Calculations on the actinium aluminum oxide AcAlO3 (Pm-3m) with TASK yield a calculated excess of the least direct gap over the band gap in TASK of 0.00 eV.

Calculations on Au3AsSe4 (Pmn21) with r²SCAN yield a mass that the first step takes up as O2 of 0.8 %.

With AFQMC on cohesion (with the RPA's size correction), we obtain for Al2Cs2Sb2O7 (P-3m1) a cohesive energy by AFQMC of 4.92 eV per atom and a share of the cohesive energy that comes from correlation of 39 %.

With r2SCAN+U, we obtain for MnCuTeO6 (Pc) a net moment of 0.22 μB per atom.

With diffusion Monte Carlo on cohesion (with LDA's fixed nodes), we obtain for pyrite-type MgO2 a cohesive energy by diffusion Monte Carlo of 4.21 eV per atom. When it is measured, the cohesive energy is 303.6 kcal/mol (single crystal, atomization enthalpy at 298.15 K).

Calculations on the (100) surface of CoF2 (P42/mnm) with r²SCAN yield a surface energy of 0.77 J/m².

With r²SCAN, we obtain for AgBaSF (P4/nmm) a net moment of 0.00 μB per atom.

With r²SCAN, we obtain for the (102) surface plane of copper gallium aluminum sulfide Cu2GaAlS4 (I-4) a surface energy of 0.67 J/m².

Calculations on Cs2SiO4H2 (P-1) with r²SCAN yield an energy of formation of -2.00 eV per atom.

Calculations on the (211) surface plane of barium iridium nitride Ba2IrN2 (I4/mmm) with r²SCAN yield a work function of 1.74 eV.

With GGA-PBEsol, we obtain for the (02-21) surface plane of Fe-Sn compound Fe3Sn2 (R-3m) a surface energy of 1.51 J/m².

Calculations on SnCdGeAsP (P1) with r2SCAN+rVV10 yield a volume of 23.8 Å³ per atom.

Calculations on the thallium bismuth fluoride TlBi2F7 (P21/c) with r2SCAN+rVV10 yield an energy of formation of -2.47 eV per atom.

With r²SCAN, we obtain for Na2BH4Br (R3m) an energy of formation of -0.73 eV per atom.

Calculations on half-Heusler SnPtTi (F-43m) with r2SCAN+rVV10 yield a bulk modulus of 156 GPa.

With r²SCAN, we obtain for Na4OBr2 (I4/mmm) a volume of 21.3 Å³ per atom. When it is measured, the volume is 21.77 Å³/atom (diffraction).